Calculated properties

PET-OMAD-S (machine-learned potential) run on BaSbAs (space group P3m1), (11-20) surface, 7.2 Å film (remark: doubtful) finished: surface energy per unit area = 0.3 J m-2
r2SCAN run on (110) V₃W surface (space group No. 225), 8.5 Å thick film finished: mean nearest-neighbour distance = 2.523 Å, slab thickness between the outermost nuclei = 6.241 Å, separation of the closest pair of atoms = 2.499 Å
LDA run on GaAl6Sb7 (space group R3m) finished: computed widest gap in the density of states around EF = 0.633 eV, computed gap between the highest occupied and lowest unoccupied levels = 0.633 eV
r2SCAN run on Ba5LaO6 (space group C2/m), neutral O vacancy (site 1 of 2), 36-atom cell finished: density of states within about 0.4 eV of the Fermi energy = 0.272 states/eV per atom
HSE06 run on Mn₂Fe₃Ni₇ (space group No. 22), Pt_Ni (site 3 of 5), 14.3% Pt doping finished: density of states within about 0.4 eV of the Fermi energy = 0.272 states/eV per atom, spin polarisation of the electronic states near the Fermi level = -17.67 %, total spin magnetic moment of the cell = 22.55 μ_B, maximum spin magnetic moment on a single atom = 3.975 μ_B
PET-OMat-S (machine-learned potential) run on (100) NpAl₄ surface (space group No. 74), 4.4 Å thick film (remark: not the ground state) finished: surface energy per unit area = 1.2 J m-2
HSE06+D3(BJ) run on ZrMo₂ReS₈ (space group No. 25), Fe_Mo (site 2 of 2), 1 out of 4 finished: density of states within about 0.4 eV of the Fermi energy = 0.203 states/eV per atom
optB88-vdW run on Li₄SrAs₂ (space group No. 166), Si_As, 1 out of 14 (remark: doubtful: it includes the strain energy of another functional's geometry) finished: substitutional energy = 2.6 eV
PBEsol run on Rb3CrH6 (space group Fm-3m) finished: mean atomic volume = 17 Å³ per atom
PBEsol run on Rh₃Ni (space group No. 139) finished: cell parameter a = 3.708 Å, lattice constant c = 7.451 Å, volumetric mass density = 11.91 g/cm3, mean nearest-neighbour distance = 2.622 Å, separation of the closest pair of atoms = 2.622 Å
HSE06 run on RbPb₂Br₅ (space group No. 69), Ga_Pb, 1 out of 8 finished: computed widest gap in the density of states around EF = 1.533 eV, computed gap between the highest occupied and lowest unoccupied levels = 1.482 eV, total spin magnetic moment of the cell = 1 μ_B, maximum spin magnetic moment on a single atom = 0.378 μ_B; vs experimental value: undoped RbPb2Br5 (tetragonal layered, I4/mcm): optical gap 3.51 eV (powder, optical absorption spectroscopy)
HSE06 run on TiNbV (space group P4/nmm), (110) surface, 6.7 Å film (remark: doubtful: it includes the strain energy of another functional's geometry) finished: surface energy per unit area = 2.2 J m-2
PBEsol run on HfTi3Ni3Si5 (space group Pm), neutral Si-on-Ti antisite (next to 3 Ni, 7 Si and 2 Ti), 24-atom cell (remark: doubtful: a label or description may not fit the structure that was computed) finished: density of states within about 0.4 eV of the Fermi energy = 0.582 states/eV per atom
PBEsol run on HfO4Zn2 (space group Imma), B at the Zn position (4-fold site), 1-in-8 replacement finished: substitutional energy = 1.4 eV
r2SCAN run on Mo₄Rh₂AlNi (space group No. 123) finished: computed electronic band gap = 0.0 eV
rMS-RPBEl run on YTi2Al4 (space group I4/mmm), (100) surface, 3.4 Å film (remark: doubtful: it includes the strain energy of another functional's geometry) finished: surface energy per unit area = 1.8 J m-2